[PBE+U] RbScV2O7 in P2/c: lattice constant a = 8.526 Å, lattice constant b = 5.152 Å, lattice constant c = 7.106 Å, β of the conventional cell = 101.1 °
[PBEsol] In2Ga2P3As in Pm: lattice constant a = 6.639 Å, lattice constant b = 4.007 Å, lattice constant c = 6.997 Å, density = 4.790 g/cm³, mean distance to the nearest neighbour = 2.423 Å, β of the conventional cell = 90.13 °
[PBEsol] Mg3CdZn2O6 in P3m1, at 2.5 GPa: lattice constant a = 3.028 Å, lattice constant c = 14.96 Å, density = 5.760 g/cm³, mean distance to the nearest neighbour = 2.125 Å, shortest distance from Cd to its first shell of neighbours = 2.304 Å, longest distance from Cd to its first shell of neighbours = 2.308 Å
[PBEsol] lithium nitridoferrate(III) in Ibam, +1% uniaxial strain along [010]: lattice constant a = 4.750 Å, lattice constant b = 9.493 Å, lattice constant c = 4.609 Å, density = 3.346 g/cm³, mean distance to the nearest neighbour = 1.978 Å, shortest distance from N to its first shell of neighbours = 1.891 Å [expt.: Li3FeN2 (Ibam): a = 4.872, b = 9.677, c = 4.792 Å (powder, X-ray diffraction, on the paper's own axes)]
[PBEsol] Nb2AsP in Imm2, -0.75% uniaxial strain along [001]: lattice constant a = 3.360 Å, lattice constant b = 3.411 Å, lattice constant c = 11.36 Å, density = 7.441 g/cm³, mean distance to the nearest neighbour = 2.539 Å, shortest distance from As to its first shell of neighbours = 2.586 Å
[r²SCAN] TiVGa5 in Pmc21, -1% biaxial strain in the (010) plane: lattice constant a = 2.695 Å, lattice constant b = 9.038 Å, lattice constant c = 8.910 Å, density = 6.848 g/cm³, mean distance to the nearest neighbour = 2.656 Å, shortest distance from V to its first shell of neighbours = 2.628 Å
[PBEsol] niobium(IV) oxide in I41/a, -1.5% biaxial strain in the (001) plane: lattice constant a = 9.457 Å, lattice constant c = 6.068 Å, density = 6.115 g/cm³, mean distance to the nearest neighbour = 1.938 Å, shortest distance from Nb to its first shell of neighbours = 1.914 Å, longest distance from Nb to its first shell of neighbours = 2.156 Å [expt.: unstrained NbO2 (tetragonal, I41/a): density 5.9 g/cm³ (theoretical density)]
[PBEsol] Ti2WNiSi4 in Pm, -2.4% biaxial strain in the (001) plane: lattice constant a = 4.725 Å, lattice constant b = 3.608 Å, lattice constant c = 6.375 Å, density = 6.949 g/cm³, mean distance to the nearest neighbour = 2.344 Å, shortest distance from W to its first shell of neighbours = 2.519 Å
[PBEsol] sodium manganese(III) oxide in P-1: lattice constant a = 2.830 Å, lattice constant b = 3.182 Å, lattice constant c = 5.525 Å, density = 4.252 g/cm³, mean distance to the nearest neighbour = 2.014 Å, shortest distance from Na to its first shell of neighbours = 2.345 Å [expt.: NaMnO2 (β, Pmmn): density 4.2 g/cm³]
[PBE] Ru2GeSi in P4/mmm, at 8 GPa: lattice constant a = 2.951 Å, lattice constant c = 5.932 Å, density = 9.733 g/cm³, mean distance to the nearest neighbour = 2.545 Å
[PBE] Al3NP2 in P3m1, -3% biaxial strain in the (0001) plane: lattice constant a = 3.526 Å, lattice constant c = 9.147 Å, density = 2.646 g/cm³, mean distance to the nearest neighbour = 2.120 Å, shortest distance from P to its first shell of neighbours = 2.267 Å, longest distance from P to its first shell of neighbours = 2.355 Å
[PBE] HfZrCN in R3m, -1% biaxial strain in the (0001) plane: lattice constant a = 3.237 Å, lattice constant c = 16.14 Å, density = 10.06 g/cm³, mean distance to the nearest neighbour = 2.289 Å, shortest distance from Hf to its first shell of neighbours = 2.277 Å, longest distance from Hf to its first shell of neighbours = 2.295 Å